Simulation summary

[DFT-LDA] 1T-PdS2 [P-3m1]: computed energy gap = 0.00 eV; vs experiment: PdS2 (Pbca): band gap = 0.7 eV
[r2SCAN meta-GGA] Ba₃BiO [Pm3̄m, No. 221], -1% biaxial strain in the (111) plane: lattice constant a = 5.421 angstrom, crystal density = 6.640 g/cm3, average distance from each atom to its closest neighbor = 2.931 angstrom, shortest bond length from O to its first coordination sphere = 2.711 angstrom, maximum first-shell bond length around oxygen = 2.711 angstrom, lattice strain perpendicular to the (111) planes = 0.754 %
[PET-OMat-S (machine-learned potential)] Mn₃Sn [P6₃/mmc, No. 194], +1.2% shear strain between [0001] and [1-100]: strain energy = 0.458 meV/atom, τ = 0.947 GPa
[HSE06 hybrid DFT] Ga₂SeTe₂ [Imm2, No. 44], +2.25% uniaxial strain along [100]: lattice constant a = 4.241 angstrom, unit cell dimension b = 12.21 angstrom, cell length c = 5.938 angstrom, crystal density = 5.115 g/cm3, average distance from each atom to its closest neighbor = 2.473 angstrom, shortest bond length from Te to its first coordination sphere = 2.647 angstrom
[HSE06 hybrid DFT] AuCu [Pm3̄m, No. 221], -2.4% biaxial strain in the (001) plane: computed energy gap = 0.00 eV
[PET-OMat-S (machine-learned potential)] PbU [P4/mmm, No. 123] (remark: doubtful: it relaxed to a cell whose proportions differ from the given one's by over 8%): heat of formation = 0.35 eV per atom; vs experiment: PbU (phase not stated): formation enthalpy = -37.6 kJ/mol (298 K)
[rSCAN] CoGe₂NiSi₂ [R3m, No. 160], +3% biaxial strain in the (0001) plane: electronic DOS in a window of about ±0.2 eV centered on the Fermi energy = 0.216 states/eV per atom
[r2SCAN meta-GGA] AsGe₃MoV [Cm, No. 8]: heat of formation = -0.11 eV per atom
[HSE06+D3(BJ)] NbPt₂S₄Te₂ [C2/m, No. 12]: computed energy gap = 0.00 eV
[LAK] C₅H₅NS₃ [P1̄, No. 2] (remark: doubtful: it includes the strain energy of another functional's geometry): heat of formation = -0.04 eV per atom
[rev-vdW-DF2] La₂S₂Se [R3̄m, No. 166]: heat of formation = -2.12 eV per atom
[DFT (PBEsol)] Hg₂SnTe₆Zn₃ [C2, No. 5]: heat of formation = -0.15 eV per atom
[DFT (PBEsol)] Mn4Fe2PbSi [P-4m2] (remark: doubtful): net spin moment = 0.51 μB/atom
[r2SCAN meta-GGA] Cd₃Cl₃Sb [Pm, No. 6]: computed energy gap = 0.98 eV
[HSE06 hybrid DFT] Pt₆ScZn [P4/mmm, No. 123] (remark: without LO-TO splitting): highest optical phonon frequency at Γ = 255 cm⁻¹
[BEEF-vdW] Ba₂CdO₆Ru [Fm3̄m, No. 225], on the lattice of Ba2RuZnO6: electronic DOS in a window of about ±0.2 eV centered on the Fermi energy = 0.531 states/eV per atom, spin polarization near E_F = 99.61 %, maximum spin magnetic moment on a single atom = 1.280 Bohr magnetons
[MACE-MPA-0 (machine-learned potential)] Co₃Hf₂Zr [P4/mmm, No. 123] (remark: without LO-TO splitting): highest optical phonon frequency at Γ = 175 cm⁻¹
[r2SCAN meta-GGA] La2Fe2O3S2 [I4/mmm] (remark: doubtful: two programs disagree under PBEsol): spin polarization near E_F = -99.77 %
[HSE06 hybrid DFT] Ni3In2Sn3 [R-3m]: heat of formation = 0.23 eV per atom
[r²SCAN+D3(BJ)] S₅TeTiW₂ [Cm, No. 8], -1% biaxial strain in the (001) plane: volume = 19.6 Å³/atom
[r2SCAN meta-GGA] ordered YTe₀.₅S₀.₅ [P6₃/mmc, No. 194]: electronic DOS in a window of about ±0.2 eV centered on the Fermi energy = 0.273 states/eV per atom, polycrystalline shear modulus in the Voigt-Reuss-Hill approximation = 45.98 GPa, isotropic Young's modulus in the Voigt–Reuss–Hill (VRH) scheme = 115.8 GPa, C11 = 121.9 GPa, C12 = 49.43 GPa, C13 = 60.84 GPa
[MACE-MPA-0 (machine-learned potential)] Al₄As₃In₂N₃ [Cm, No. 8] (remark: doubtful: it relaxed to a cell whose proportions differ from the given one's by over 8%): volume = 17.6 Å³/atom
[r2SCAN meta-GGA] ordered Ga₀.₂Al₀.₈N [I4/m, No. 87], -4.5% uniaxial strain along [100]: volume = 8.3 Å³/atom
[DFT-LDA] In₅Sc₃ [Cmmm, No. 65]: computed energy gap = 0.00 eV
[DFT (PBEsol)] CdHg₃S₂Te₃Zn [Pm, No. 6], +0.5% biaxial strain in the (001) plane: volume = 29.4 Å³/atom
[BEEF-vdW] BaCd₄GeSi₂ [P4/mmm, No. 123]: heat of formation = -0.11 eV per atom
[PBEsol+D3(BJ)] ZnTe [F-43m], +2.4% shear strain between [110] and [001]: hole effective mass (harmonic mean over directions) = 0.203 m₀, strain energy = 1.624 meV/atom, τ = 0.806 GPa; vs experiment: unstrained ZnTe (F-43m): hole mass = 0.65 m_e (298 K)
[MS0] TiMo7 [P4/mmm]: computed energy gap = 0.00 eV
[rev-vdW-DF2] S₅TaTe₃W₃ [P3m1, No. 156], -2.25% biaxial strain in the (0001) plane: volume = 20.1 Å³/atom
[B1WC] IrLa₆O₁₂ [R3̄, No. 148]: maximum spin magnetic moment on a single atom = 0.564 Bohr magnetons
[SOGGA] PdTa₂ [I4/mcm, No. 140]: lowest optical-branch frequency at the BZ center (negative for an imaginary mode) = 68.11 cm⁻¹
[r2SCAN meta-GGA] LiOTl [Pmmn, No. 59]: heat of formation = -1.36 eV per atom